According to r2SCAN, orthorhombic Ca3CdO4 (Cmmm) has an ε_∞ (r2SCAN) of 3.88. According to AMSET, without screening, in r2SCAN with spin-orbit coupling, orthorhombic BaCaSn (Pnma) (temperature: 600, carriers: holes, doping: 19) has a p-type carrier mobility at 600 K computed with AMSET of 6 cm²/(V s), an AMSET-predicted Seebeck coefficient α at n_h = 10¹⁹ cm⁻³ and T = 600 K of 441 μV K⁻¹ and a (S²σ)_max for hole doping (AMSET, T = 600 K) of 5.8 μW/(cm K²). At the r2SCAN level, the (11-1) monoclinic ScB3O6 surface (C2) shows a surface energy γ of 0.75 J m-2. According to the Bethe-Salpeter equation (on r2SCAN's bands), hexagonal LiNbO2 (P63/mmc) has an E_b^BSE (lowest singlet exciton) of 0.179 eV, a singlet–triplet exchange splitting of the lowest exciton of 55.8 meV, an oscillator strength f of the lowest-energy bright exciton, maximized over light polarization of 2.9 per nm³, a total oscillator strength of the lowest bright exciton of 1.96 per nm³, an E(first non-dark singlet) − E(S_1) of 0.000 meV and an energy offset ΔE of the lowest optically bright exciton from the lowest singlet state of 0.000 meV. According to r2SCAN, orthorhombic Mo2NiB2 has a transport spin polarization (negative if minority spins dominate) of 0.00 %, a lowest Drude plasma frequency in any crystal direction of 3.23 eV, a ħω_p (largest principal component) of 3.49 eV, a ρλ product of 17.3 10⁻¹⁶ Ω m², a ρ_0λ along the optimal transport axis of 15.8 10⁻¹⁶ Ω m² and a ρλ figure of merit along the least favorable axis of 18.2 10⁻¹⁶ Ω m². At the r2SCAN level, rhombohedral Zn3GaAlO6 (R3m) shows an a-axis lattice thermal conductivity at 300 K (r2SCAN, phonon BTE) of 15.93 W/m·K, a lattice contribution to the thermal conductivity along b at 300 K (Boltzmann transport, r2SCAN meta-GGA) of 15.93 W/m·K, a lattice thermal conductivity along the c axis at 300 K (BTE, r2SCAN) of 10.21 W/m·K, a phonon mean-free-path at a normalised accumulated thermal conductivity of 0.5 at 300 K (Peierls–Boltzmann equation, r²SCAN) of 37.4 nm, a κ_L (avg., isotopically pure, 300 K, r2SCAN-BTE) of 14.49 W/m·K and a r2SCAN BTE 4ph share of heat-carrying phonon scattering at T = 300 K of 6.0 %. According to HSE06, monoclinic Ti2VO5 (C2/c) has a cutoff MFP giving half of the total lattice thermal conductivity at 300 K by the BTE with the HSE06 hybrid functional of 49.9 nm and a fractional four-phonon scattering rate Γ_4/Γ_tot of heat-carrying phonons at 300 K from the HSE06 Boltzmann transport equation (BTE) of 5.0 %. At the HSE06 level, Cd3Nb2O8 (Cmce) shows an atomic volume of 14.6 Å³ per atom. According to strained cells' levels (r2SCAN, without spin-orbit coupling), rhombohedral CaBi2Se4 (R-3m) has a hole deformation potential of 4.5 eV. According to the Boltzmann equation for a metal (on r2SCAN's electron-phonon coupling, with PBEsol's spin-orbit correction), orthorhombic TaMoB2 (Amm2) has an electron λ_mfp(300 K) of 6.9 nm, an electron-phonon resistivity ρ_e-ph at T = 300 K of 15.56 μΩ cm, an electrical resistivity of a square nanowire 8 nm wide at 300 K (r2SCAN, with any SOC correction) of 22.9 μΩ cm, an electron Drude lifetime τ_D at T = 300 K from r2SCAN, with spin–orbit correction if any of 9.0 fs, a r2SCAN electrical resistivity anisotropy ratio (max/min, including any SOC correction) of 1.62 and a phonon-limited resistivity at 300 K along the most conductive direction (r2SCAN, with any spin-orbit correction) of 13.19 μΩ cm. At the r2SCAN level, Y2Co2NiB6 (Cmmm) shows a ρ of 6.10 g/cm^3, an energy above the lowest-energy combination of other phases of 25 meV per atom, a cohesive energy of 5.95 eV per atom and a N(E_F) of 0.33 per eV per atom. According to r2SCAN, hexagonal YMn6Sn6 (P6/mmm) (remark: the magnetic order is undecided) has a net spin moment of 1.60 μB per atom. According to r2SCAN+U, monoclinic ZrWO4 (P2/c) (temperature: 300) (remark: without scattering by spins) has a phonon thermal conductivity κ_ph in the direction where it is highest, from the Boltzmann equation with r2SCAN+U at 300 K of 16.38 W/m·K, a r2SCAN+U BTE mean phonon thermal conductivity at 300 K neglecting phonon-isotope scattering of 12.84 W/m·K, a lattice thermal conductivity along the a axis at 300 K from the Boltzmann transport equation with r2SCAN+U of 12.07 W/m·K, a κ_lat,b (300 K, BTE, r²SCAN+U) of 9.83 W/m·K and a lattice thermal conductivity along the c axis at 300 K (BTE, r2SCAN+U) of 16.35 W/m·K. At the r2SCAN+rVV10 level, tetragonal Al4GeSb2Te (I-42m) shows a bulk modulus B_0 of 57 GPa. According to r2SCAN, tetragonal TiGe2O6 (P42/mnm) has a computed min. direct gap of 1.94 eV. At the r2SCAN level, C15 CaRh2 (remark: the magnetic order is undecided) shows a max. atomic moment of 0.24 μ_B, a net magnetization of 0.10 T, an absolute DOS spin polarization at E_F of 35 % and an energetic preference for ferromagnetism over the lowest-lying alternative ordering of 3 meV per magnetic atom. At the r2SCAN+rVV10 level, Cs2GeSe3 (C2/m) shows a lattice thermal conductivity along the most conductive direction at 300 K (BTE, r2SCAN) of 0.65 W/m·K. According to r2SCAN, from the optical spectrum, rhombohedral Pr2Th3 (R-3m) has a plasma frequency ω_p of the free electrons of 4.61 eV. At the HSE06 level, CaGeO3 wollastonite (P-1) shows a net spin moment of 0.00 μB per atom. At the r2SCAN+rVV10 level, tetragonal BaCo2N2 (I4/mcm) shows a transport spin polarization (negative if minority spins dominate) of 0.00 %, a root-mean-square Fermi speed ⟨v_F²⟩^(1/2) of 3.53 10⁵ m/s, a lowest Drude plasma frequency in any crystal direction of 0.72 eV, a ρλ product of 47.1 10⁻¹⁶ Ω m², a ρ_0λ along the optimal transport axis of 34.6 10⁻¹⁶ Ω m² and a ρλ figure of merit along the least favorable axis of 166.3 10⁻¹⁶ Ω m². According to DFT (r2SCAN), inverse spinel NiFe2O4 (Imma) (start: r²SCAN) has an energy gap E_g of the r²SCAN calculation used as input to G₀W₀ of 0.73 eV. According to r2SCAN, fluorite CdF2 (Fm-3m) has an atomic volume of 13.0 Å³ per atom. Experiment gives it a volume of 13.03 Å³/atom (diffraction). At the Ziman's formula (on r2SCAN's electron-phonon coupling, with PBEsol's spin-orbit correction) level, rhombohedral Hf2Nb2C3 (R-3m) (spin-orbit: if heavy) shows a r2SCAN phonon-limited temperature coefficient of resistivity α at 300 K with any correction for spin-orbit coupling of 0.466 % per K. At the r2SCAN level, orthorhombic MgV2Mo2S8 (Imm2) shows a ρ of 3.92 g/cm^3, an energy above the lowest-energy combination of other phases of 118 meV per atom and a cohesive energy of 4.59 eV per atom.